We ran PBEsol on monoclinic Ag1 Ca2 Cu1 S4 (space group C2/m) (remark: without LO-TO splitting) and found that its highest phonon wavenumber at q = 0 (without LO–TO splitting) is 316 cm⁻¹.

When In6BiSbTe4 (space group C2/m) is calculated with r2SCAN (remark: without LO-TO splitting), the highest phonon wavenumber at q = 0 (without LO–TO splitting) is 124 cm⁻¹.

We ran PET-MAD-S 1.6 (machine-learned potential) on monoclinic Nb2 O12 Sc5 (space group C2/m) (biaxially strained by -1% in the (100) plane) (remark: without LO-TO splitting) and found that its highest phonon wavenumber at q = 0 (without LO–TO splitting) is 787 cm⁻¹.

We ran r2SCAN on MgMoN2 (space group P63/mmc) (at 12 GPa) (remark: without LO-TO splitting) and found that its highest phonon wavenumber at q = 0 (without LO–TO splitting) is 832 cm⁻¹.

We ran PBEsol on AgTlGeF6 (space group P312) (remark: without LO-TO splitting) and found that its highest phonon wavenumber at q = 0 (without LO–TO splitting) is 567 cm⁻¹.

We ran r2SCAN on monoclinic K1 Rb1 Se5 (space group Cm) (remark: without LO-TO splitting) and found that its highest phonon wavenumber at q = 0 (without LO–TO splitting) is 263 cm⁻¹.

We ran HSE06 on tetragonal P1 Pt3 Y1 (space group P4mm) (ε_biax = -3% in the (001) plane, all other strains zero) (remark: without LO-TO splitting) and found that its highest phonon wavenumber at q = 0 (without LO–TO splitting) is 493 cm⁻¹.

When trigonal Ge1 Mg1 Se2 (space group P-3m1) is calculated with optB88-vdW (remark: without LO-TO splitting), the highest phonon wavenumber at q = 0 (without LO–TO splitting) is 281 cm⁻¹.

When trigonal Ba3 Hf1 O9 Pb1 Sn1 (space group P3m1) (using the Ba3HfTiSnO9 cell parameters) is calculated with PBEsol (remark: without LO-TO splitting), the highest phonon wavenumber at q = 0 (without LO–TO splitting) is 858 cm⁻¹.

When Ga2Al2N3P (space group Cmm2) (+1.5% biaxial strain in the (001) plane, other dimensions held) is calculated with PET-MAD-S 1.6 (machine-learned potential) (remark: without LO-TO splitting), the highest phonon wavenumber at q = 0 (without LO–TO splitting) is 609 cm⁻¹.

When quartz-type GeO2 is calculated with r2SCAN (remark: without LO-TO splitting), the highest phonon wavenumber at q = 0 (without LO–TO splitting) is 944 cm⁻¹. As measured, GeO2 (P3121) has a highest zone-centre phonon of 960 cm⁻¹ (Raman).

When orthorhombic Al1 Ni5 (space group Cmmm) is calculated with PBEsol (remark: without LO-TO splitting), the highest phonon wavenumber at q = 0 (without LO–TO splitting) is 343 cm⁻¹.

We ran MACE-MPA-0 (machine-learned potential) on rhombohedral As1 P1 Sn1 Zn1 (space group R3m) (remark: without LO-TO splitting) and found that its highest phonon wavenumber at q = 0 (without LO–TO splitting) is 315 cm⁻¹.

We ran r²SCAN+D3(BJ) on monoclinic Br1 Cd1 Sb1 (space group P21/m) (using the CdSbI cell parameters) (remark: without LO-TO splitting) and found that its highest phonon wavenumber at q = 0 (without LO–TO splitting) is 193 cm⁻¹.

When NiAu4In (space group P4/mmm) (on the lattice of NiAu4Ag) is calculated with SevenNet-l3i5 (machine-learned potential) (remark: without LO-TO splitting), the highest phonon wavenumber at q = 0 (without LO–TO splitting) is 163 cm⁻¹.

We ran r2SCAN on orthorhombic O5 Ta2 (space group Cmmm) (sheared by +2.4% between the [100] and [010] axes) (remark: without LO-TO splitting) and found that its highest phonon wavenumber at q = 0 (without LO–TO splitting) is 860 cm⁻¹.

When rhombohedral Pb1 Se1 Te4 Zn4 (space group R3m) is calculated with PBEsol (remark: without LO-TO splitting), the highest phonon wavenumber at q = 0 (without LO–TO splitting) is 205 cm⁻¹.

When trigonal As5 Ga4 In2 Sb1 (space group P3m1) is calculated with GFN1-xTB (tight binding) (remark: without LO-TO splitting), the highest phonon wavenumber at q = 0 (without LO–TO splitting) is 258 cm⁻¹.

We ran HSE06 on rhombohedral Al3 Cu1 Ga1 In1 O8 (space group R3m) (remark: without LO-TO splitting) and found that its highest phonon wavenumber at q = 0 (without LO–TO splitting) is 787 cm⁻¹.

When Ba2MnTeO6 (space group Fm-3m) (+0.75% biaxial strain in the (001) plane) is calculated with r2SCAN (remark: not the ground state; without LO-TO splitting), the highest phonon wavenumber at q = 0 (without LO–TO splitting) is 654 cm⁻¹.

When rhombohedral Bi1 Br6 Cs1 Na2 (space group R3) is calculated with PET-MAD-S 1.6 (machine-learned potential) (remark: without LO-TO splitting), the highest phonon wavenumber at q = 0 (without LO–TO splitting) is 170 cm⁻¹.

When Cd3HgS2Te2 (space group P3m1) (+2% uniaxial strain along [0001]) is calculated with Stillinger-Weber (force field) (remark: without LO-TO splitting), the highest phonon wavenumber at q = 0 (without LO–TO splitting) is 347 cm⁻¹.

When orthorhombic Mg5 S1 Se4 (space group Immm) is calculated with PBEsol (remark: without LO-TO splitting), the highest phonon wavenumber at q = 0 (without LO–TO splitting) is 311 cm⁻¹.

We ran HISS on ScGaO3 (space group R-3c) (remark: without LO-TO splitting) and found that its highest phonon wavenumber at q = 0 (without LO–TO splitting) is 752 cm⁻¹.

When tetragonal Ca4 Fe1 N2 Ni1 Pt2 (space group I4/mmm) (biaxially strained by -1.6% in the (001) plane) is calculated with PBEsol (remark: without LO-TO splitting), the highest phonon wavenumber at q = 0 (without LO–TO splitting) is 851 cm⁻¹.

We ran r2SCAN on rhombohedral Cd3 S2 Se2 Zn1 (space group R3m) (remark: without LO-TO splitting) and found that its highest phonon wavenumber at q = 0 (without LO–TO splitting) is 315 cm⁻¹.

We ran rVV10 on rhombohedral Ge1 S2 Sb2 Te2 (space group R3m) (sheared by +3.6% between the [11-20] and [0001] axes) (remark: without LO-TO splitting) and found that its highest phonon wavenumber at q = 0 (without LO–TO splitting) is 233 cm⁻¹.

When tetragonal Ag1 Au2 Mo1 (space group P4/mmm) is calculated with MACE-MPA-0 (machine-learned potential) (remark: without LO-TO splitting), the highest phonon wavenumber at q = 0 (without LO–TO splitting) is 171 cm⁻¹.

We ran r2SCAN on VBiO5 (space group C2/c) (remark: without LO-TO splitting) and found that its highest phonon wavenumber at q = 0 (without LO–TO splitting) is 901 cm⁻¹.

When KLiTlTaSe4 (space group I222) is calculated with PET-OMAD-S+D3(BJ) (machine-learned potential) (remark: without LO-TO splitting), the highest phonon wavenumber at q = 0 (without LO–TO splitting) is 335 cm⁻¹.

When tetragonal Ag1 Nb1 Pt1 Rh1 (space group I-4m2) is calculated with PBEsol (remark: without LO-TO splitting), the highest phonon wavenumber at q = 0 (without LO–TO splitting) is 200 cm⁻¹.

We ran PBEsol on tetragonal C1 Pb2 (space group I-4m2) (remark: without LO-TO splitting) and found that its highest phonon wavenumber at q = 0 (without LO–TO splitting) is 514 cm⁻¹.